DFT results

orthorhombic Cu2GeS3 (copper germanium sulfide) [Imm2], uniaxial strain ε = +2.4% along [001] by SOGGA → volume 18 A^3/atom
2H-tungsten ditelluride, (0001) biaxial strain, ε = +2.4% by r2SCAN+rVV10 → volume 27 A^3/atom
Hg2ZnSeTe2 [Imm2], at 6 GPa by Stillinger-Weber (force field) → volume 27 A^3/atom
rhombohedral ordered Si0.4Ge0.6 [R-3m] by DFT-PBEsol → volume 22 A^3/atom
HfSSe [P3m1], -2.4% biaxial strain in the (0001) plane by rVV10 → volume 23 A^3/atom
monoclinic Sb2AsS2 [C2/m], under 1 GPa by rVV10 → volume 25 A^3/atom [experimental value: Sb2AsS2 (C2/m) at ambient pressure: volume = 24.04 Å³/atom (diffraction)]
rhombohedral SrZnO2 (strontium zinc oxide) [R-3m] by PBEsol+D3(BJ) → volume 18 A^3/atom [experimental value: SrZnO2 (Pnma): volume = 13.90 Å³/atom (diffraction)]
trigonal ordered Sn0.5Ge1.5C [P3m1], under 5 GPa by hybrid DFT (HSE06) → volume 16 A^3/atom